First-principles data

According to r2SCAN, trigonal Pb₂SnSSe₂ [P3̄m1] (remark: doubtful: the gap is so narrow that the bands may be inverted) has an average electron effective mass of 0.12 m0. At the r2SCAN level, trigonal Sr₂MgTe₃ [P3̄m1] shows an atomic volume of 33.7 Å³ per atom. At the r2SCAN level, tetragonal CaFe₂Si₂ [I4/mmm] (-3% [001] uniaxial strain) (remark: doubtful) shows an atomic volume of 15.5 Å³ per atom. At the r2SCAN level, orthorhombic PbSiOSe₂ [P2₁2₁2₁] shows a K_0 of 35 GPa. At the TASK level, monoclinic Cu₄FeSi₂S₇ [C2] (remark: not the ground state; doubtful) shows an average electron effective mass of 4.54 m0. According to r2SCAN, trigonal PdAuAg₂ [P3̄m1] has a mean NN distance of 2.695 Å, a lattice constant a of 4.157 Å, a c lattice constant of 5.359 Å and an average Ag-site bond length (6 nearest neighbors) of 2.750 Å. At the r2SCAN level, La4Ni6Au2SiGe7 [I-42m] shows a K_0 of 119 GPa. At the HSE06 level, 2H-barium nickelate [P6₃/mmc] ((112̄0)-plane biaxial strain: -2%) shows a lattice constant a of 5.578 Å, a c lattice constant of 4.683 Å, a crystallographic density D_x of 6.321 g/cm^3, a mean NN distance of 2.035 Å, a distance from nickel to the closest atom in its first coordination shell of 1.849 Å and a d_max from Ni to its first coordination shell of 1.849 Å. As measured, unstrained BaNiO3 (hexagonal, P63/mmc) has a = 5.635, c = 4.804 Å (powder X-ray diffraction). According to r2SCAN, rhombohedral iron(III) sulfide [R3̄c] has a formation energy per atom of -0.37 eV/atom. At the MACE-MPA-0 (machine-learned potential) level, AuAlGeSe4 [I-4] shows a Hill-averaged shear modulus G_H of 15.33 GPa, an isotropic Young's modulus in the Voigt–Reuss–Hill (VRH) scheme of 40.01 GPa, a single-crystal elastic constant C11 of 47.46 GPa, a single-crystal elastic constant C12 of 24.17 GPa, a single-crystal elastic constant C13 of 29.28 GPa and a single-crystal elastic constant C33 of 48.05 GPa. According to r2SCAN, rhombohedral YCo₂NiGa₄ [R3̄m] has a K_0 of 123 GPa. According to r2SCAN, hexagonal silver bifluoride [P6₃/mmc] (remark: doubtful: two programs disagree under PBEsol) has a transverse elastic wave velocity in the polycrystal of 0.667 km s⁻¹ and a Θ_D (elastic) of 94.18 K. According to r2SCAN, Fe6GaSi [R-3m] has an electronic DOS in a window of about ±0.2 eV centered on the Fermi energy of 0.783 states/eV per atom, a DOS spin polarization near E_F of -52.54 % and a max. atomic spin moment m_s of 2.598 Bohr magnetons. At the r2SCAN level, Zr2CrMnCo2 [Cmcm] (remark: doubtful: it relaxed to a cell whose proportions differ from the given one's by over 8%) shows an atomic volume of 15.1 Å³ per atom. At the v2-sregTM level, rhombohedral As₂S₂Se [R3m] shows an average electron effective mass of 0.21 m0. According to LDA, tetragonal Hf₂FeIn [P4/mmm] (remark: doubtful: it relaxed to a cell whose proportions differ from the given one's by over 8%) has an atomic volume of 17.5 Å³ per atom. According to PBEsol+U+SOC, YRu2BP [Cmcm] has an electronic DOS in a window of about ±0.2 eV centered on the Fermi energy of 0.476 states/eV per atom. According to LDA, Sr5N2Se2 [C2/m] has a hole eff. mass (directional harmonic avg.) of 1.609 m0. According to HISS+SOC, tetragonal Ba₂IrO₄ [I4/mmm] has a computed VBM–CBM gap of 0.00 eV. When Ba2IrO4 (I4/mmm) is measured, the band gap is 0.11 eV (film, 295 K, optical absorption edge). At the HSE06 level, tetragonal bismuth ferrite (-1.5% [100] uniaxial strain) shows a max. atomic spin moment m_s of 4.082 Bohr magnetons. Measurements on unstrained BiFeO3 (R3c) find an ordered moment of 3.8 μB (for Fe, approximate). At the r2SCAN level, tetragonal TaMnPd₆ [P4/mmm] shows a lowest optical phonon frequency at Γ (imaginary shown as negative) of 85.39 1/cm. According to rev-vdW-DF2, trigonal HfMo₃Se₂Te₆ [P3m1] has an electronic DOS in a window of about ±0.4 eV centered on the Fermi energy of 0.286 states/eV per atom. According to HSE06, tetragonal copper indium telluride [I4̄2d] has a lattice constant a of 6.245 Å, a c lattice constant of 12.53 Å, a crystallographic density D_x of 5.892 g/cm^3, a mean NN distance of 2.661 Å, a distance from copper to the closest atom in its first coordination shell of 2.610 Å and a d_max from Cu to its first coordination shell of 2.610 Å. As measured, it has a = 6.179, c = 12.365 Å (chalcopyrite, 298 K) and a density of 6.1 g/cm³ (chalcopyrite). At the HISS level, orthorhombic Ni₃Pd₃AgBi [Amm2] (spin-unpolarized) shows a computed VBM–CBM gap of 0.00 eV. At the PBEsol level, cubic HfPdPb [F4̄3m] (remark: doubtful: the gap is so narrow that the bands may be inverted) shows an average electron effective mass of 0.48 m0. At the PBEsol level, monoclinic ordered Al₀.₅In₀.₅P₀.₅Sb₀.₅ [Pm] shows a formation energy per atom of -0.18 eV/atom. At the HSE06+D3(BJ) level, monoclinic C₁₈H₁₄N₂S₄ [P2₁/c] shows an atomic volume of 11.1 Å³ per atom. When C18H14N2S4 (P21/c) is measured, the volume is 11.28 Å³/atom (295 K, diffraction). At the HSE06 level, tetragonal BaMgAu [P4/nmm] shows an electronic DOS in a window of about ±0.2 eV centered on the Fermi energy of 0.569 states/eV per atom. According to DD-RSH-CAM, rhombohedral lanthanum gallate [R3̄c] has a computed minimum direct band gap of 6.720 eV. In the lab, LaGaO3 (Pnma) shows a band gap of 4.4 eV. According to evGW0@r2SCAN, orthorhombic Ga₄AlInN₆ [Cmmm] has a computed minimum direct band gap of 2.480 eV. At the TASK level, MgCu2SiTe3S [Pc] shows an average electron effective mass of 0.49 m0. According to GAM, hexagonal SrNiCu₄ [P6̄m2] (in the SrPdCu₄ lattice) has an electronic DOS in a window of about ±0.2 eV centered on the Fermi energy of 0.388 states/eV per atom.